{"formula": "Ba₄ZrPb₃O₁₂", "sg": "Im-3m, cubic", "xc": "SevenNet-0 (machine-learned potential)", "arithmetic mean of the Voigt and Reuss shear moduli [GPa]": 63.70, "E_Hill [GPa]": 159.4, "frequency of the highest optical mode at Γ in the computed cell [cm-1]": 665.3, "E_mix (ref. BaZrO₃ and BaPbO₃, both Pm-3m) [meV/atom]": -2.888, "Poisson's ratio (Voigt–Reuss–Hill average)": 0.252, "longitudinal sound speed in the polycrystalline material [km/s]": 5.082}
{"formula": "Co₃Fe₂Pt", "sg": "Pmm2, orthorhombic", "xc": "DFT (PBEsol)", "magnetic moment [μ_B/atom]": 1.73}
{"formula": "As₂Se₃", "sg": "C2/m, monoclinic", "xc": "DFT-LDA", "V/N [Å^3/atom]": 22.2, "measured": "volume = 23.13 Å³/atom (diffraction)"}
{"formula": "HfZrCN", "sg": "R3m, rhombohedral", "case": "(11-20) face, 8.2 Å thin film", "xc": "DFT (PBE)", "mean nearest-neighbour (NN) spacing [Å]": 2.202, "extent of the slab's atomic coordinates along the surface normal [Å]": 6.508, "min. internuclear distance [Å]": 2.135}
{"formula": "Sn₅ZnO₆", "sg": "Pm, monoclinic", "case": "isolated sheet, 1 layer thick", "xc": "DFT-LDA", "calculated E_gap [eV]": 2.62}
{"formula": "TaSiC₂", "sg": "P3m1, trigonal", "case": "neutral Si_Ta (site 2 of 2), 32 atoms/cell", "xc": "DFT (PBE)", "mean outward NN displacement Δr around the defect [Å]": -0.193, "maximum displacement of a host atom from its unrelaxed position [Å]": 0.214}
{"formula": "SnSb2Se2Te2", "sg": "R3m", "case": "sheet, 1 layer", "xc": "DFT (PBEsol)", "calculated E_gap [eV]": 0.16}
{"formula": "TiSnS₄", "sg": "C2/m, monoclinic", "xc": "PBE+D3(BJ)", "average interlayer distance d [Å]": 5.567}
{"formula": "B₄NP₃", "sg": "Pmm2, orthorhombic", "case": "neutral Liᵢ, 32 atoms/cell", "xc": "HSE06 hybrid DFT", "remark": "doubtful", "net magnetic moment of the simulation cell (spin only) [μ_B]": 0.000, "maximum site-projected spin moment [μ_B]": 0.000}
{"formula": "WMn", "sg": "Cmm2, orthorhombic", "case": "(010) face, 4.2 Å thin film", "xc": "DFT (PBE)", "DOS within ~0.2 eV of EF [states/eV per atom]": 1.279, "degree of spin polarisation around EF [%]": 3.27, "maximum site-projected spin moment [μ_B]": 2.354}
{"formula": "Ti2CO", "sg": "R-3m", "case": "(11-20) surface, 6.0 Å film", "xc": "RPBE", "workfunction [eV]": 2.87}
{"formula": "Ge₆Si", "sg": "C2/m, monoclinic", "case": "Bi_Ge (site 4 of 6), 1 out of 36", "xc": "r2SCAN meta-GGA", "unit cell dimension a [Å]": 6.978, "b lattice parameter [Å]": 4.018, "lattice parameter c [Å]": 23.00, "average distance from the dopant site to its 4 nearest neighbors [Å]": 2.695, "ΔV_atom/V_atom [%]": 2.372}
{"formula": "Mg3Au", "sg": "P-3c1", "case": "(0001) surface, 4.3 Å film", "xc": "DFT (PBE)", "mean nearest-neighbour (NN) spacing [Å]": 2.749, "extent of the slab's atomic coordinates along the surface normal [Å]": 2.747, "min. internuclear distance [Å]": 2.722}
{"formula": "InSb", "case": "thin film exposing the (110) face, ~9 Å thick", "xc": "DFT (PBEsol)", "CBM depth below vacuum [eV]": 3.86}
{"formula": "Be2ZnF6", "sg": "C222", "xc": "DFT (PBEsol)", "enthalpy of formation [eV per atom]": -2.89}
{"formula": "W₃MoS₂Te₆", "sg": "Pm, monoclinic", "case": "Cl_Te (site 1 of 6), 16.7% Cl doping", "xc": "r2SCAN meta-GGA", "DOS within ~0.4 eV of EF [states/eV per atom]": 0.243}
{"formula": "SnSi4Ge5", "sg": "Cm", "case": "neutral Sn-on-Ge antisite (site 4 of 5), 30-atom cell, from the pure elements", "xc": "PET-MAD-S 1.6 (machine-learned potential)", "E_form [eV]": 0.48}
{"formula": "MgZn", "sg": "P6₃/mmc, hexagonal", "case": "neutral V_Zn, 36 atoms/cell", "xc": "DFT (PBEsol)", "mean outward NN displacement Δr around the defect [Å]": -0.141, "maximum displacement of a host atom from its unrelaxed position [Å]": 0.262}
{"formula": "InGaAl₂N₄", "sg": "P3m1, trigonal", "case": "(11-20) face, 8.1 Å thin film", "xc": "AM05", "ionisation energy [eV]": 5.30}
{"formula": "ZrPtGe₂", "sg": "Pmn2₁, orthorhombic", "xc": "DFT (PBE)", "unit cell dimension a [Å]": 4.111, "b lattice parameter [Å]": 6.281, "lattice parameter c [Å]": 5.614, "mass per unit volume [g/cm³]": 9.889, "mean nearest-neighbour (NN) spacing [Å]": 2.614, "min. internuclear distance [Å]": 2.555}
{"formula": "GeSiO₄", "sg": "Pmn2₁, orthorhombic", "case": "(100) face, 5.6 Å thin film", "xc": "PET-OMAD-S (machine-learned potential)", "E_surf [J m⁻²]": 1.19}
{"formula": "NaSb₃F₁₀", "sg": "P6₃, hexagonal", "case": "Pb_Sb, 1 out of 6", "xc": "HSE06@PBE", "calculated largest spacing between adjacent energy levels near the Fermi level [eV]": 3.834, "calculated ε(lowest unoccupied) − ε(highest occupied) [eV]": 1.585, "net magnetic moment of the simulation cell (spin only) [μ_B]": 1, "maximum site-projected spin moment [μ_B]": 0.257, "measured": "undoped NaSb3F10 (P63): band gap = 5.0 eV"}
{"formula": "NbWS4", "sg": "P-6m2", "case": "neutral S vacancy (next to 3 Nb), 24-atom cell", "xc": "optB88-vdW", "DOS within ~0.4 eV of EF [states/eV per atom]": 0.288}
{"formula": "corundum-type Ga₂O₃", "case": "(0001) face, 6.8 Å thin film", "xc": "HSE06@PBE", "ionisation energy [eV]": 8.41}
{"formula": "Y2O3", "sg": "R-3c", "case": "(0001) surface, 10.1 Å film", "xc": "HSE06@PBE", "CBM depth below vacuum [eV]": 0.99, "measured": "Y2O3 (Ia-3): electron affinity = 1.84 eV"}
{"formula": "MgHgSeTe", "sg": "R3m, rhombohedral", "case": "(11-20) face, 6.7 Å thin film", "xc": "DFT (PBEsol)", "CBM depth below vacuum [eV]": 3.92}
{"formula": "BaZrAl₄Si₂Ge₂", "sg": "P2/m, monoclinic", "xc": "RPBE", "remark": "doubtful: the k-mesh, or the interpolation on it, may be too coarse", "DOS within ~0.4 eV of EF [states/eV per atom]": 0.374}
{"formula": "Ga2BAs3", "sg": "Cm", "xc": "SCAN", "calculated largest spacing between adjacent energy levels near the Fermi level [eV]": 0.714, "calculated ε(lowest unoccupied) − ε(highest occupied) [eV]": 0.714}
{"formula": "orthorhombic CaCl2", "sg": "Pnnm", "xc": "DFT-LDA", "calculated E_gap [eV]": 5.08, "measured": "band gap = 10.5 eV (single crystal, XPS and quantum yield)"}
{"formula": "TiPb₂S₆", "sg": "P-3m1, trigonal", "case": "Ga_Pb, 1 out of 8", "xc": "DFT-LDA", "remark": "doubtful", "net magnetic moment of the simulation cell (spin only) [μ_B]": 0.000, "maximum site-projected spin moment [μ_B]": 0.000}
{"formula": "In₄AlAs₂Sb₃", "sg": "R3m, rhombohedral", "case": "(11-20) face, 4.5 Å thin film", "xc": "HSEsol", "calculated minimum direct energy gap [eV]": 2.030}
{"formula": "α-cristobalite SiO₂", "xc": "BKS (force field)", "V/N [Å^3/atom]": 13.2, "measured": "volume = 14.35 Å³/atom (diffraction)"}